| crystal | space group | case | lab value | theory | remark | result |
|---|---|---|---|---|---|---|
| Ca1 Ga1 Ge1 Rh3 | P-6m2, no. 187 | - | - | r²SCAN+D3(BJ)+SOC | - | density of states within about 0.4 eV of the Fermi level 0.439 states/eV per atom |
| BePb2Sn3Te6 | C2/m | - | - | PBEsol | - | computed band gap 0.00 eV |
| Na2 O6 Se1 Si1 | R3, no. 146 | +0.75% biaxial strain in the (11-20) plane | - | PBEsol | - | energy relative to the unstrained cell 0.743 meV/atom; mean in-plane stress, positive in tension 1.469 GPa |
| Co1 Ir2 Ni1 | C2/m, no. 12 | -0.75% uniaxial strain along [100] | - | N12 | - | volume 12.4 Å³/atom |
| As1 Cu2 P1 Si2 Zr2 | P4mm, no. 99 | - | - | r2SCAN | - | resistivity from phonons at 300 K (in the basal plane) 13.25 μΩ cm; resistivity from phonons at 300 K (along c) 39.61 μΩ cm; electron-phonon coupling constant λ 0.172; electrons' mean free path at 300 K 19.68 nm |
| LiNbO3-type ZnSnO3 | R3c, no. 161 | +1% biaxial strain in the (11-20) plane | unstrained ZnSnO3 (R3c): band gap = 3.4 eV | EV93 | - | computed band gap 1.61 eV |
| Lu3 Zr1 | Pm-3m, no. 221 | - | - | SOGGA | doubtful | mean Fermi velocity 2.672 10⁵ m/s |
| Fe2AlGaGe2 | P4mm | - | - | HSE06 | - | density of states within about 0.4 eV of the Fermi level 0.307 states/eV per atom; energy of mixing from FeAlGe and FeGaGe in the P4/nmm structure -3.097 meV/atom |
| Al1 Ga1 In2 P2 Sb2 | Cm, no. 8 | -2.4% biaxial strain in the (010) plane | - | HSE06 | - | computed band gap 1.26 eV |
| CdHgZn2S4 | P-42m | +5.4% shear strain between [110] and [001] | - | vdW-DF-cx | - | energy relative to the unstrained cell 5.881 meV/atom; shear stress 1.528 GPa |
| Ba1 Cd2 P2 | I4/mmm, no. 139 | - | - | PET-OMAD-S (machine-learned potential) | - | volume 23.7 Å³/atom |
| HfSeTe | P3m1 | - | - | HSE06 | doubtful | computed smallest direct gap 1.352 eV |
| Cl4 Cs2 Rb1 Tl1 | I4/mmm, no. 139 | -2% uniaxial strain along [001] | - | r²SCAN+D3(BJ)-ATM | - | volume 37.7 Å³/atom |
| BeO | F-43m | +2% biaxial strain in the (110) plane, other dimensions held | unstrained BeO (wurtzite, P63mc): band gap = 10.6 eV | DD-RSH-CAM | - | computed smallest direct gap 11.07 eV |
| Ge2 Si1 | I-4m2, no. 119 | +3% shear strain between [001] and [110] | - | Tersoff (force field) | - | energy relative to the unstrained cell 4.177 meV/atom; shear stress 2.059 GPa |
| Zr2TiPd3Zn6 | Imm2 | - | - | WC | - | density of states within about 0.4 eV of the Fermi level 0.442 states/eV per atom; energy of mixing from TiPdZn2 and ZrPdZn2 in the F-43m structure 1.942 meV/atom |
| Cs4 Ge1 S6 Si1 | Cm, no. 8 | at 2 GPa | - | PBEsol | - | volume 29.7 Å³/atom |
| C1 Hf1 Ti1 | Fmmm, no. 69 | - | - | PBEsol | - | bulk modulus 190 GPa |
| B1 C2 Hg2 | I4/mmm, no. 139 | - | - | r2SCAN | - | volume 14.1 Å³/atom |
| O4 Ta1 V1 | F222, no. 22 | - | - | PBEsol | not the ground state | density of states within about 0.4 eV of the Fermi level 0.591 states/eV per atom; highest zone-centre vibration of the computed cell 862.2 cm⁻¹; largest spin moment on one atom 1.312 μB |
| Al1 Ga5 N2 Sb4 | P3m1, no. 156 | - | - | r2SCAN | - | lowest optical phonon at the zone centre (negative if imaginary) -72.22 cm⁻¹ |
| delafossite PtCoO2 | - | -1.2% biaxial strain in the (0001) plane | - | PET-MAD-S 1.6 (machine-learned potential) | - | lowest optical phonon at the zone centre (negative if imaginary) 153.3 cm⁻¹ |
| chalcostibite CuSbS2 | Pnma | -1.5% biaxial strain in the (001) plane | unstrained CuSbS2 (Pnma): smallest direct gap = 1.6 eV (300 K, optical absorption) | HSE06 | - | computed smallest direct gap 1.753 eV |
| Cu2 Ni3 W1 | P4/mmm, no. 123 | - | - | PET-OMat-S (machine-learned potential) | - | energy of formation 0.03 eV/atom |